Simulation summary

r2SCAN run on Sc2AlN3 in I4/mmm, no. 139, +2.25% uniaxial deformation along [001] (remark: without LO-TO splitting) finished: highest-frequency Γ mode without LO–TO splitting = 706 1/cm
PBEsol run on LiAuO2 in Cmcm, no. 63 (remark: without LO-TO splitting) finished: highest-frequency Γ mode without LO–TO splitting = 601 1/cm
LDA run on ordered Mg0.5Zn0.5Se0.5S0.5 in Pna21, no. 33 finished: calculated E_g = 2.37 eV
PBEsol run on SrCaN4 in C2, -1% uniaxial strain along [010] (remark: without LO-TO splitting) finished: highest-frequency Γ mode without LO–TO splitting = 1592 1/cm
PBEsol run on Co7Ag in Fm-3m finished: C44 = 146.6 GPa, maximum site-projected spin moment = 1.668 Bohr magnetons, Poisson's ratio (Voigt–Reuss–Hill average) = 0.305, v_L (polycrystal) = 6.021 km/s, isotropic aggregate V_S = 3.187 km/s, Θ_D (elastic) = 474.0 K
rVV10 run on Zr3PtS3Se5 in P3m1, no. 156 finished: volume = 23.9 Å³/atom
rigid-ion Morse (force field) run on Mg3Zn4O7 in R3m, no. 160, (0001)-plane biaxial strain: +1% finished: energy relative to the unstrained structure = 1.722 meV atom⁻¹, mean in-plane stress σ_∥ (positive = tensile) = 2.313 GPa
PET-OMat-S (machine-learned potential) run on CaPdRuGe2 in I-4m2, no. 119 finished: ΔE_f = -0.61 eV/atom
HSE06 run on Ti2HfNi in P4/mmm, no. 123 finished: ΔE_f = -0.10 eV/atom
LDA run on Y2SSe2 in R-3m finished: C13 = 14.41 GPa, C33 = 44.38 GPa, C44 = 8.16 GPa, Poisson's ratio (Voigt–Reuss–Hill average) = 0.277
EV93 run on Sr2Mn2OTe2F2 in I4/mmm, no. 139 finished: magnetization M = 0.00 μB per atom
r²SCAN+D3(BJ) run on Hf2PtS4Se2 in C2/m, no. 12 (remark: doubtful) finished: effective mass of electrons = 0.40 m_0
DD-PBE0 run on ordered Cd0.25Zn0.75S0.5Se0.5 in Amm2, no. 38 finished: calculated lowest direct band-gap energy E_dir = 2.314 eV
HSE06 run on BN in P-6m2, no. 187 finished: calculated E_g = 5.64 eV; vs experiment: optical gap 6.04 eV (deep-UV cryogenic micro-photoluminescence of the exciton)
r2SCAN run on HfTi2Hg3 in P4/mmm (remark: without LO-TO splitting) finished: highest-frequency Γ mode without LO–TO splitting = 196 1/cm
HSE06 run on MoSnS2Te2 in C2, no. 5 finished: calculated lowest direct band-gap energy E_dir = 1.338 eV, orientationally averaged effective hole mass (harmonic average) = 0.399 m_0
MACE-MPA-0 (machine-learned potential) run on Mn2SiSe4 in Cmmm, no. 65 finished: bulk modulus B_0 = 49 GPa
r²SCAN+D3(BJ) run on ZrTiSe2S4 in Pm finished: crystal density = 4.282 g/cm³, mean distance to the closest neighbouring atom = 2.352 Å, lattice constant a = 5.147 Å, unit-cell edge length b = 3.570 Å, lattice constant c = 9.043 Å, cell angle beta (conventional cell) = 97.02 deg
HSE06 run on In4N3Sb in Pm finished: volume = 19.2 Å³/atom
PET-MAD-S 1.6 (machine-learned potential) run on ZnAl6SiN8 in P-42m, no. 111 finished: ΔE_f = -1.43 eV/atom
PBEsol+DMFT run on CoPt5Fe2 in I4/mmm, no. 139 finished: maximum PM-phase persistent d-shell moment = 2.824 Bohr magnetons, max. d-shell μ_inst = 2.980 Bohr magnetons
SCAN+rVV10 run on TaCr2 in Fd-3m, no. 227 finished: near-Fermi-level density of states (DOS, window half-width ≈ 0.2 eV) = 0.901 states/eV per atom
HISS run on CsScS2 in P63/mmc, -4.5% uniaxial strain along [1-100] (remark: without LO-TO splitting) finished: highest-frequency Γ mode without LO–TO splitting = 399 1/cm
HSE06 run on Sr4GeS5 in I4, at 1 GPa finished: volume = 26.0 Å³/atom
BEEF-vdW run on BaCa3CdTe5 in Cm, no. 8 finished: volume = 35.4 Å³/atom
optB88-vdW run on WRh2 in Cmcm, no. 63 finished: volume = 14.5 Å³/atom
PBEsol run on LiAlTe2O8 in C2/m, no. 12, fixed LiAlSe2O8 cell finished: calculated lowest direct band-gap energy E_dir = 1.271 eV
HSE06 run on Mn in R-3m finished: calculated E_g = 0.00 eV; vs experiment: Mn (β, P4132): band gap 0 eV (metallic, no gap)
PET-OMAD-S+D3(BJ) (machine-learned potential) run on half-Heusler TiIrSb (remark: without LO-TO splitting) finished: highest-frequency Γ mode without LO–TO splitting = 235 1/cm
PBEsol run on Ga4BAs3Sb2 in R3m, no. 160 finished: shear modulus (VRH average) = 35.31 GPa, polycrystalline Young's modulus (Hill) = 89.69 GPa, C11 = 108.4 GPa, C12 = 44.87 GPa, C13 = 33.81 GPa, C33 = 145.6 GPa
AM05+SOC run on beta-TeO3 finished: calculated lowest direct band-gap energy E_dir = 1.343 eV
r2SCAN run on LaCu2Ag3 in P6/mmm, on the lattice of LaPt2Ag3 finished: electrical resistivity at 300 K = 25.6 μΩ-cm